We ran DFT (r2SCAN) on a (111)-cut slab of CmPd3 (with a thickness of about 7 Å) (remark: not the ground state) and found that its magnetic moment is 1.80 μB/atom. When a (110) slab of Ni4Pd [I4/mmm] (film thickness 9.0 Å) is calculated with DFT-PBEsol, the magnetic moment is 0.63 μB/atom. When a (11-20) slab of NiPt2Co [R-3m] (film thickness 4.0 Å) is calculated with vdW-DF-cx, the magnetic moment is 0.96 μB/atom. When GaCoRuMn [F-43m] is calculated with DFT (r2SCAN), the magnetic moment is 0.81 μB/atom. When a (110)-cut slab of Cu4Ni (roughly 8 Å in thickness, a {210} face of the cubic parent, outermost copper substituted with ruthenium) is calculated with hybrid DFT (HSE06), the magnetic moment is 0.65 μB/atom. When PrB4 (P4/mbm) is measured, the saturation moment per atom is 0.42 μB (magnetization). We ran hybrid DFT (HSE06) on PrB4 [P4/mbm] and found that its magnetic moment is 0.41 μB/atom. When a (001) slab of MnCuSrTe3 [P21/m] (film thickness 9.0 Å) is calculated with DFT (r2SCAN), the magnetic moment is 0.69 μB/atom. When a (010) slab of InMoO4 [Cmmm] (film thickness 13.6 Å) is calculated with DFT (r2SCAN), the magnetic moment is 0.17 μB/atom. When alpha-TeVO4 is calculated with DFT-PBEsol, the magnetic moment is 0.17 μB/atom. We ran optPBE-vdW on a (11-20) slab of CoLaPoO6 [P312] (film thickness 5.2 Å) and found that its magnetic moment is 0.22 μB/atom. When Ga4Co5Cr [P4/mmm] is calculated with DFT (r2SCAN), the magnetic moment is 0.44 μB/atom. When FeCr3 [R-3m] is calculated with OFR2, the magnetic moment is 0.49 μB/atom. When a (001) slab of Au8V [I4/mmm] (film thickness 8.0 Å) is calculated with HSE12s (remark: not the ground state), the magnetic moment is 0.35 μB/atom. When Co0.6Ni0.4 (alloy, Fm-3m) is measured, the saturation moment per atom is 1.33 μB. When Ni2Co3 [R-3m] is calculated with PBEsol+SOC, the magnetic moment is 1.21 μB/atom. When a (100) film of FeCo4Ge (about 15 Å thick (on the ordered crystal's own axes), with Ni for the outermost Co) is calculated with DFT (r2SCAN), the magnetic moment is 1.38 μB/atom. We ran DFT-PBEsol on a (311) slab of L12 Pd3Fe (film thickness 4.6 Å) and found that its magnetic moment is 1.09 μB/atom.